First-principles data

Measurements on CdS (P63mc) find a band gap of 2.58 eV (at 1.3 K). According to DFT-HSE06, wurtzite CdS (P63mc) has a calculated E_g of 2.23 eV.
According to DFT-r2SCAN, YbHf2Ta3Ge3 (P4/nmm) has a calculated E_g of 0.00 eV.
At the PBE0 level, BaWO3(TeO3) (R3) shows a calculated E_g of 4.58 eV.
At the DFT-HSE06 level, YAg2BiSe4 (R-3m) shows a calculated E_g of 1.10 eV.
At the HSE06+D3 level, Ni(NH3)2Cl2 (C2/m) shows a calculated E_g of 4.37 eV.
Experiment gives AgAuTe4 (P2/c) a band gap of 0 eV (metallic, no gap). At the DFT-HSE06 level, AgAuTe₄ (P2/c, monoclinic) shows a calculated E_g of 0.00 eV.
At the r2SCAN+U level, K₄MgCr₂F₁₁ (P4/mmm, tetragonal) shows a calculated E_g of 0.20 eV.
At the DFT-HSE06 level, K₂Ti₅O₈N₂ (Cm, monoclinic) shows a calculated E_g of 3.32 eV.
According to DFT-r2SCAN, Ir₂TaSi (Pnma, orthorhombic) has a calculated E_g of 0.00 eV.
At the DFT-HSE06 level, Fe(OH)₃ (R3̄, rhombohedral) shows a calculated E_g of 4.07 eV.
Measurements on V2O5 (Pmmn) find a band gap of 2.23 eV. At the DD-r2SCANH level, V₂O₅ (Cmcm, orthorhombic) shows a calculated E_g of 4.62 eV.
According to DFT-PBEsol, K₂CuHgI₅ (Fmm2, orthorhombic) has a calculated E_g of 0.81 eV.
According to DFT-r2SCAN, Sr3Ca3Cd2 (P4/mmm) has a calculated E_g of 0.00 eV.
In the lab, CsAuI3 (I4/mmm) shows a band gap of 1.31 eV. At the DFT-HSE06 level, tetragonal CsAuI₃ shows a calculated E_g of 1.06 eV.
At the DFT-r2SCAN level, Th(SO₄)(TeO₃) (P2₁/c, monoclinic) shows a calculated E_g of 4.48 eV.
According to DFT-r2SCAN, EuNiSn₂ (Cmcm, orthorhombic) has a calculated E_g of 0.00 eV.
At the DFT-r2SCAN level, double perovskite Ba₂YbRuO₆ shows a calculated E_g of 0.52 eV.
At the DFT-r2SCAN level, BaPbTi₂O₆ (Pmm2, orthorhombic) shows a calculated E_g of 2.45 eV.
According to DFT-PBE, Tl₂NiPdF₆ (Fm3̄m, cubic) has a calculated E_g of 0.42 eV.
According to DFT-HSE06, K3TiS4 (C2/m) has a calculated E_g of 1.56 eV.
Experimentally, MgSe (zinc blende, F-43m) has a band gap of 4.05 eV (300 K). According to GW (G₀W₀@HSE06), wurtzite MgSe has a calculated E_g of 4.78 eV.
According to PBE0, ordered Cs₀.₅Rb₀.₅F₂ (I4₁/amd, tetragonal) has a calculated E_g of 5.36 eV.
At the DFT-HSE06 level, Sr(OH)2 (P63mc) shows a calculated E_g of 5.40 eV.
At the r2SCAN+U level, LiMnGaF₆ (P4₂nm, tetragonal) shows a calculated E_g of 3.78 eV.